{"compound": "InTi2W", "space_group": "P4/mmm, no. 123", "method": "WC", "electronic density of states near the Fermi level (within about 0.2 eV) [states/eV per atom]": 0.662, "average band velocity magnitude at E_F [10⁵ m/s]": 3.375}
{"compound": "Bi2O4Sr", "space_group": "C2/m, no. 12", "method": "MACE-MPA-0+D3(BJ) (machine-learned potential)", "volume per atom [A^3/atom]": 18}
{"compound": "In4SeS3", "space_group": "Cm", "system": "+0.5% biaxial strain in the (100) plane", "method": "r2SCAN+D3(BJ)", "cell parameter a [Å]": 16.58, "b lattice parameter [Å]": 3.936, "lattice parameter c [Å]": 6.810, "mass per unit volume [g cm⁻³]": 4.785, "mean distance to the closest neighbouring atom [Å]": 2.544, "minimum distance from S to its nearest neighbors [Å]": 2.524}
{"compound": "A15 AlV3", "method": "MACE-MPA-0 (machine-learned potential)", "remark": "without LO-TO splitting", "highest Γ-point phonon frequency [cm^-1]": 292}
{"compound": "CaSeSrTe", "space_group": "R3m, no. 160", "method": "r2SCAN", "ΔH_f [eV/atom]": -2.1}
{"compound": "tetragonal lead titanate", "space_group": "P4mm, no. 99", "system": "(100)-plane biaxial strain: +1%", "method": "HISS", "calculated E_g [eV]": 3.7}
{"compound": "AuAg4Sn", "space_group": "C2/m", "method": "GAM", "ΔH_f [eV/atom]": -0.1}
{"compound": "AgPdPtSb", "space_group": "F-43m, no. 216", "method": "HSE06", "remark": "without LO-TO splitting", "highest Γ-point phonon frequency [cm^-1]": 151}
{"compound": "C4NbZr3", "space_group": "Pmmm, no. 47", "method": "vdW-DF2", "electronic density of states near the Fermi level (within about 0.2 eV) [states/eV per atom]": 0.253}
{"compound": "BaSr2CaSe4", "space_group": "P2/m", "method": "PBEsol", "lowest optical-branch frequency at the BZ center (negative for an imaginary mode) [cm^-1]": 62.44, "ε_∞ (isotropic average)": 5.572, "isotropically averaged refractive index n(λ → ∞)": 2.361}
{"compound": "Au2Si2Sr", "space_group": "I4/mmm, no. 139", "method": "optPBE-vdW", "lowest optical-branch frequency at the BZ center (negative for an imaginary mode) [cm^-1]": 46.89}
{"compound": "AuPd3", "space_group": "I4/mmm, no. 139", "method": "MACE-MPA-0 (machine-learned potential)", "ΔH_f [eV/atom]": 0.0}
{"compound": "AsLiPb", "space_group": "P4/nmm, no. 129", "method": "mBEEF", "volume per atom [A^3/atom]": 22}
{"compound": "HfTi2Cu3", "space_group": "P-3m1", "system": "on the lattice of HfTi2Zn3", "method": "HSE06", "electronic density of states near the Fermi level (within about 0.2 eV) [states/eV per atom]": 0.436, "spin polarization near the Fermi level [%]": -9.85, "largest local magnetic moment (spin contribution) [Bohr magnetons]": 1.106}
{"compound": "AsIn3Sb2", "space_group": "P-4m2, no. 115", "method": "PBEsol", "ΔH_f [eV/atom]": -0.1}
{"compound": "Be2SeTe", "space_group": "I-42d, no. 122", "system": "(100)-plane biaxial strain: +2.25%", "method": "r2SCAN+D3(BJ)", "lowest optical-branch frequency at the BZ center (negative for an imaginary mode) [cm^-1]": 115.6, "ε_∞ (isotropic average)": 6.318, "isotropically averaged refractive index n(λ → ∞)": 2.514}
{"compound": "AgBi2RbS4", "space_group": "C2, no. 5", "method": "HSE06", "average of the 6 shortest interatomic distances from the Ag site [Å]": 3.226}
{"compound": "AgKTe", "space_group": "P63/mmc, no. 194", "method": "r2SCAN", "reciprocal of the direction-averaged inverse hole effective mass [m_0]": 0.182}
{"compound": "H4KN2Na", "space_group": "Pm, no. 6", "method": "r2SCAN", "volume per atom [A^3/atom]": 12}
{"compound": "PtS3Se5Zr3", "space_group": "P3m1, no. 156", "method": "LDA", "remark": "doubtful: it includes the strain energy of another functional's geometry", "ΔH_f [eV/atom]": -1.3}
{"compound": "Na6OS2", "space_group": "P-3m1, no. 164", "method": "PBEsol+D3(BJ)", "calculated E_g^dir [eV]": 1.766}
{"compound": "Na5F4Br", "space_group": "I4/m", "method": "PET-MAD-S 1.6 (machine-learned potential)", "ΔH_f [eV/atom]": -2.6}
{"compound": "LuSbSr", "space_group": "I4/mmm, no. 139", "method": "MACE-MPA-0 (machine-learned potential)", "bulk modulus [GPa]": 38}
{"compound": "cubic silver tantalate", "method": "SOGGA", "volume per atom [A^3/atom]": 12, "observed": "AgTaO3 (R3c): volume = 12.10 Å³/atom (diffraction)"}
{"compound": "Ba2HfO6Pt", "space_group": "Fm-3m, no. 225", "method": "LDA", "volume per atom [A^3/atom]": 13}
{"compound": "GeIr", "space_group": "P213, no. 198", "method": "PBEsol", "ΔH_f [eV/atom]": -0.2, "observed": "GeIr (Pnma): formation enthalpy = -66.2 kJ/mol (by direct synthesis calorimetry)"}
{"compound": "As2BRb3", "space_group": "C2/c, no. 15", "system": "at 4.5 gigapascals", "method": "HSE06", "calculated E_g [eV]": 2.4}
{"compound": "defect chalcopyrite HgGa2S4", "space_group": "I-4", "method": "B1WC", "calculated E_g [eV]": 2.6, "observed": "band gap = 2.79 eV (indirect)"}
{"compound": "chlorine azide", "space_group": "Cmc21, no. 36", "system": "at 2 gigapascals", "method": "PET-OMAD-S+D3(BJ) (machine-learned potential)", "remark": "doubtful: it relaxed to a cell whose proportions differ from the given one's by over 8%; without LO-TO splitting", "highest Γ-point phonon frequency [cm^-1]": 2201}
{"compound": "AlCu3", "space_group": "I4/mmm, no. 139", "method": "r2SCAN", "ρ(300 K) [μΩ cm]": 4}
{"compound": "InZn2", "space_group": "I4/mmm", "method": "r2SCAN", "mass per unit volume [g cm⁻³]": 7.455, "mean distance to the closest neighbouring atom [Å]": 2.770, "cell parameter a [Å]": 2.980, "lattice parameter c [Å]": 12.32, "average of the 12 shortest interatomic distances from the Zn site [Å]": 2.913}
{"compound": "PtRh2Ru", "space_group": "I-4m2, no. 119", "method": "rev-vdW-DF2", "volume per atom [A^3/atom]": 14}